* Zr$_{4}$In$_{2}$CN [P-3m1, #164]: PBEsol E$_{form}$ -1.02 eV atom⁻¹
* CaAl$_{2}$ZrO$_{6}$ [R32, #155]: PBEsol orientationally averaged effective hole mass (harmonic average) 0.976 m_e
* Hf$_{5}$S$_{2}$Se$_{8}$ [P-3m1, #164], +1.5% biaxial strain in the (0001) plane: PBE+D3(BJ) a-axis lattice constant 3.749 Å, cell length c 29.89 Å, theoretical density 7.250 g cm⁻³, average nearest-neighbor distance ⟨d$_{NN}$⟩ 2.643 Å, shortest S–neighbor distance in the first coordination shell 2.554 Å, distance from S to its farthest first-shell neighbor 2.554 Å
* Mo2SeTe3 [Imm2]: r2SCAN+rVV10 (remark: doubtful: it includes the strain energy of another functional's geometry) E$_{form}$ -0.40 eV atom⁻¹
* MoSSe [P-6m2, #187], +6.75% shear strain between [1-100] and [0001]: GW (G0W0 from PBE) computed E$_{gap}$ 1.08 eV [lab value: MoSSe (Janus 1H monolayer, P3m1): optical gap 1.75 eV (monolayer, 77 K, photoluminescence)]
* Zn5S3Se2 [R3m]: PBEsol cell volume per atom 20.5 A^3/atom
* tetragonal DyPt2Si2 [P4/nmm, #129], constrained to the LaPt2Si2 lattice: PBEsol total magnetic moment per atom 0.93 Bohr magnetons per atom
* Ti4SSe4Te3 [Pm]: PET-OMAD-S (machine-learned potential) (remark: doubtful: it includes the strain energy of another functional's geometry) E$_{form}$ -0.88 eV atom⁻¹
* SiPd [F-43m]: r2SCAN cell volume per atom 19.8 A^3/atom [lab value: SiPd (Pnma): volume 14.51 Å³/atom (diffraction)]
* BaSrZr$_{2}$O$_{6}$ [Amm2, #38]: PBEsol (remark: without LO-TO splitting) highest-frequency Γ mode without LO–TO splitting 755 cm-1
* TaTe$_{2}$, isolated sheet: revPBE (remark: doubtful) N(E) within ~0.2 eV of E$_{F}$ 0.706 states/eV per atom
* wurtzite AlN [P6$_{3}$mc, #186], at 10 GPa: PBEsol elastic stiffness constant C$_{33}$ 379.2 GPa, elastic stiffness constant C$_{44}$ 111.7 GPa [lab value: AlN (P63mc) at ambient pressure: C44 118 GPa; AlN (hexagonal, P63mc) at ambient pressure: C33 395 GPa (single crystal, 298 K)]
* Mn$_{6}$FePtN$_{2}$ [P4/mmm, #123]: PET-OMat-S (machine-learned potential) G$_{H}$ 55.82 GPa, VRH Young's modulus 140.6 GPa, elastic stiffness constant C$_{11}$ 169.1 GPa, elastic stiffness constant C$_{12}$ 69.39 GPa, elastic stiffness constant C$_{13}$ 44.01 GPa, elastic stiffness constant C$_{33}$ 227.1 GPa
* zinc-blende GaSb: PBE E$_{form}$ -0.16 eV atom⁻¹ [lab value: formation enthalpy -41.8 kJ/mol (298 K)]
* HfSnSi$_{2}$O$_{8}$ [Pm, #6], +1% biaxial strain in the (001) plane: AM05 electron effective mass m* 0.43 m_e
* Ti$_{3}$Co$_{3}$Ge$_{2}$Si [P-6, #174], +2% biaxial strain in the (0001) plane: PBEsol a-axis lattice constant 6.154 Å, cell length c 3.647 Å, theoretical density 6.855 g cm⁻³, average nearest-neighbor distance ⟨d$_{NN}$⟩ 2.415 Å, shortest Ti–neighbor distance in the first coordination shell 2.558 Å, distance from Ti to its farthest first-shell neighbor 2.695 Å
* Sr$_{2}$TiNbO$_{6}$ [P4/mmm, #123], +1.2% biaxial strain in the (110) plane: PBEsol out-of-plane strain ε$_{⊥}$ for the (110) orientation -0.622 %
* La$_{2}$GaAl$_{2}$As [Imm2, #44], +2.4% biaxial strain in the (001) plane: PBE N(E) within ~0.2 eV of E$_{F}$ 0.255 states/eV per atom, strain energy E$_{s}$ 9.289 meV atom⁻¹, mean biaxial stress (tension positive) 2.450 GPa
* TiWAl2 [Cmmm]: PBEsol N(E) within ~0.2 eV of E$_{F}$ 0.541 states/eV per atom, ⟨v$_{F}$⟩ 4.195 10⁵ m/s, direction-averaged ω$_{p}$ 4.813 eV, (ρλ)_avg over directions 12.79 10⁻¹⁶ Ω m²
* Ru [P63/mmc]: r2SCAN (remark: without LO-TO splitting) highest-frequency Γ mode without LO–TO splitting 230 cm-1
* NaLaZr$_{2}$O$_{6}$ [P4/mmm, #123], on the lattice of NaLaTi2O6: PBE electron effective mass m* 0.50 m_e
* NiCu$_{4}$ [C2/m, #12], -1% biaxial strain in the (100) plane: MEAM (force field) cell volume per atom 11.5 A^3/atom
* AgHgAsS3 [Cc], -3% biaxial strain in the (001) plane: HSE06@PBE computed E$_{gap}$ 2.12 eV [lab value: unstrained AgHgAsS3 (Cc): optical gap 1.9 eV (at an unstated temperature)]
* Ta$_{2}$WMo$_{2}$ [I4mm, #107], +1.5% biaxial strain in the (001) plane, other dimensions held: PBE N(E) within ~0.2 eV of E$_{F}$ 0.523 states/eV per atom, strain energy E$_{s}$ 12.96 meV atom⁻¹, mean biaxial stress (tension positive) 8.000 GPa